Computed values

Q: What does HSE06 give for trigonal AlGeO3 (space group No. 162) (external pressure of 5 GPa)?
A: The theoretical smallest direct gap is 5.444 eV.

Task: estimate the r²SCAN result for rhombohedral In2SSe2 (space group No. 166).
Answer: hole mass (harmonic mean over directions) 0.763 m_e

Task: estimate the LDA result for InP2O4Br (space group P4/mmm).
Answer: density of states within about 0.2 eV of the Fermi level 0.109 states/eV per atom

Q: What does HSE06 give for orthorhombic MnFeInGa (space group No. 47) (-1% (010) biaxial strain)?
A: The lowest optical phonon at the zone centre (negative if imaginary) is 95.38 cm⁻¹.

Q: What does r2SCAN+D3(BJ) give for Zn2SnO4 (space group Imma)?
A: The volume is 12 Å³/atom.

Q: What does r²SCAN give for tetragonal MgCdSe2 (space group No. 115)?
A: The theoretical band gap is 2.0 eV.

Q: What does HSE03 give for trigonal W2MoGeC4 (space group No. 156) ((11-20)-plane biaxial strain: +1%, cell clamped out of plane)?
A: The theoretical band gap is 0.0 eV.

Task: estimate the HSE06 result for BeInAlSe4 (space group I-4).
Answer: theoretical band gap 2.6 eV

Q: What does r²SCAN give for CdHg2ZnSTe3 (space group Amm2)?
A: The energy of formation is -0.3 eV/atom.

Q: What does LDA give for Ti3Co2Cu (space group P4/mmm) (+1.5% biaxial strain in the (001) plane)?
A: The density of states within about 0.2 eV of the Fermi level is 1.192 states/eV per atom and the largest spin moment on one atom is 0.000 μB.

Task: estimate the PBEsol result for monoclinic Co2Fe (space group No. 15) (+2.4% axial strain in the [010] direction).
Answer: lattice constant a 7.245 Å, lattice constant b 4.411 Å, lattice constant c 4.744 Å, density 8.931 g/cm³, mean distance to the nearest neighbour 2.408 Å and shortest distance from Co to its first shell of neighbours 2.408 Å

Q: What does PBEsol give for tetragonal Rb2TeBr4I2 (space group No. 87)?
A: The hole mass (harmonic mean over directions) is 1.075 m_e, the shear modulus (Hill average) is 4.52 GPa, the Young's modulus (Hill average) is 11.89 GPa, the elastic constant C11 is 17.14 GPa and the elastic constant C12 is 4.68 GPa.

Q: What does PET-MAD-S 1.6+D3(BJ) (machine-learned potential) give for rhombohedral Sr2CuO2Br (space group No. 166)?
A: The volume is 22 Å³/atom.
Measurements on it find a volume of 22.21 Å³/atom (diffraction).

Q: What does PBEsol give for trigonal K3ClBr2 (space group No. 164) (external pressure of 1.5 GPa)?
A: The lowest optical phonon at the zone centre (negative if imaginary) is 66.48 cm⁻¹, the mean electronic relative permittivity is 2.641, the long-wavelength refractive index (mean over directions) is 1.625 and the birefringence (extraordinary less ordinary index) is -0.003.

Task: estimate the PBEsol result for NiCuIn4 (space group P4/mmm) (at 1.5 GPa).
Answer: volume 19 Å³/atom

Q: What does PBEsol give for tetragonal CaNiGa6 (space group No. 123)?
A: The lowest optical phonon at the zone centre (negative if imaginary) is 58.36 cm⁻¹, the resistivity from phonons at 300 K (in the basal plane) is 11.50 μΩ cm, the resistivity from phonons at 300 K (along c) is 23.88 μΩ cm, the electron-phonon coupling constant λ is 0.405 and the electrons' mean free path at 300 K is 10.77 nm.

Q: What does HSE06 give for orthorhombic Cu2MgTiS2Se2 (space group No. 42)?
A: The theoretical smallest direct gap is 1.814 eV.

Q: What does r²SCAN give for tetragonal KNaLi2Te2 (space group No. 99)?
A: The volume is 28 Å³/atom.

Q: What does r²SCAN give for NbIrZn (space group P-6m2)?
A: The resistivity times mean free path, ρλ (in the basal plane) is 11.18 10⁻¹⁶ Ω m² and the resistivity times mean free path, ρλ (along c) is 6.801 10⁻¹⁶ Ω m².

Task: estimate the RPA@r2SCAN result for TaNb2Mn (space group Immm).
Answer: energy of formation -0.1 eV/atom

Task: estimate the HSE06 result for cubic CsRbHfCl6 (space group No. 216) (remark: doubtful: it includes the strain energy of another functional's geometry).
Answer: energy of mixing from Rb2HfCl6 and Cs2HfCl6 in the R-3 structure 1.654 meV/atom

Q: What does PBEsol give for tetragonal Sr2MgCu (space group No. 99)?
A: The theoretical band gap is 0.0 eV.

Q: What does HSE06 give for orthorhombic In3GaP2As2 (space group No. 38) ([100]–[010] shear strain: +1.12%) (remark: doubtful: the differences between the cells may be largely numerical noise or rounding; without LO-TO splitting)?
A: The top optical phonon is 332 cm-1.

Q: What does PBEsol+U give for ZnB2O4 (space group C2/c)?
A: The theoretical smallest direct gap is 5.632 eV.

Task: estimate the r²SCAN result for tetragonal LiZrPdGa (space group No. 119).
Answer: volume 16 Å³/atom

Task: estimate the PBEsol result for CuGa3P2Te2 (space group P-4m2).
Answer: elastic constant C33 102.7 GPa, elastic constant C44 44.00 GPa, Poisson's ratio (Hill average) 0.280, longitudinal speed of sound in a polycrystal 4.705 km/s, transverse speed of sound in a polycrystal 2.600 km/s and elastic Debye temperature 302.2 K

Task: estimate the PET-OMat-S (machine-learned potential) result for orthorhombic Ga5NAs4 (space group No. 44).
Answer: volume 21 Å³/atom

Task: estimate the LDA result for trigonal PbCd2SSe2 (space group No. 156).
Answer: volume 23 Å³/atom

Task: estimate the HSE06 result for Pt2Mo-type MoNi2 (space group No. 71).
Answer: density of states within about 0.2 eV of the Fermi level 0.444 states/eV per atom and mean Fermi velocity 5.976 10⁵ m/s

Task: estimate the BEEF-vdW result for tetragonal TlAlF4 (space group No. 123).
Answer: lowest optical phonon at the zone centre (negative if imaginary) 21.94 cm⁻¹

Task: estimate the PBEsol result for LaPtSn (space group P-6m2) (-3.6% biaxial strain in the (11-20) plane).
Answer: density of states within about 0.2 eV of the Fermi level 0.469 states/eV per atom, mean Fermi velocity 4.461 10⁵ m/s and mean in-plane stress, positive in tension -4.841 GPa

Q: What does SevenNet-l3i5+D3(BJ) (machine-learned potential) give for triclinic Tl4H4TeSe3 (space group No. 1) (remark: doubtful)?
A: The energy of formation is -0.1 eV/atom.